| Compound | Symmetry | System | experimental value | Functional | Calculated E$_{g}$ (direct) [eV] |
|---|---|---|---|---|---|
| Fr2RbH3 | I4/mmm | -2% biaxial strain in the (100) plane | - | HSE06 | 3.025 |
| NaLi$_{2}$KI$_{4}$ | I$\bar{4}$2m | - | - | DD-RSH-CAM | 6.511 |
| rutile SnO$_{2}$ | - | - | band gap = 3.8 eV (rutile, powder, UV-vis-NIR diffuse reflectance) | HSE06 | 2.795 |
| Ba$_{2}$AlNbO$_{6}$ | Fm$\bar{3}$m | +2.4% axial strain along [111] at fixed cross-section | - | GLLB-SC | 5.266 |
| ScSbS3 | R3c | - | - | revPBE0 | 3.102 |
| Al5As4Sb | Imm2 | - | - | PBEsol | 0.826 |
| Hg$_{2}$Mg$_{2}$Se$_{3}$Te | P$\bar{4}$m2 | - | - | r²SCANh | 1.085 |
| patronite VS$_{4}$ | - | - | band gap = 1.0 eV (approximate) | DSH | 1.765 |